DFT results

Q: What does DFT (r2SCAN) give for TiNbSiC (P-6m2)?
A: The resistivity at 300 K is 35.4 μΩ cm.

Q: What does DFT (r2SCAN) give for Ag₂Cu₂TiTe₄ (No. 121) (+1.5% biaxial strain in the (001) plane)?
A: The lowest optical phonon at the zone centre (negative if imaginary) is 45.84 cm⁻¹.

Task: estimate the DFT (PBEsol) result for Mo₂Ru₃ (No. 139).
Answer: lowest optical phonon at the zone centre (negative if imaginary) 94.10 cm⁻¹

Task: estimate the DFT (r2SCAN) result for ZrMoRu (I4mm) (on the lattice of ZrTaRu).
Answer: resistivity times mean free path, ρλ (in the basal plane) 9.143 10⁻¹⁶ Ω m² and resistivity times mean free path, ρλ (along c) 12.41 10⁻¹⁶ Ω m²

Q: What does TM give for Cd₂HgMnS₄ (No. 160) (remark: not the ground state)?
A: The magnetic moment is 0.62 μB/atom.

Task: estimate the WC result for RbKZnSn (P21/m) (+3.6% biaxial strain in the (001) plane) (remark: doubtful: the k-points may have missed a band edge, or a crossing of bands).
Answer: computed band gap 0.41 eV

Experiment gives unstrained Sr2VO4 (I4/mmm) a volume of 13.22 Å³/atom (diffraction).
Q: What does DFT (r2SCAN) give for K2NiF4-type Sr₂VO₄ (+2.4% biaxial strain in the (100) plane)?
A: The volume is 13.5 Å³/atom.

Task: estimate the PET-OMat-S (machine-learned potential) result for LiPd₂Cu₉ (No. 164).
Answer: formation energy -0.09 eV/atom